Benchmark for K4In2Si8O21 (P21/c)

Volume: calculated: r2SCAN 14.55 Å³/atom | expt.: 14.46 Å³/atom (296 K, diffraction)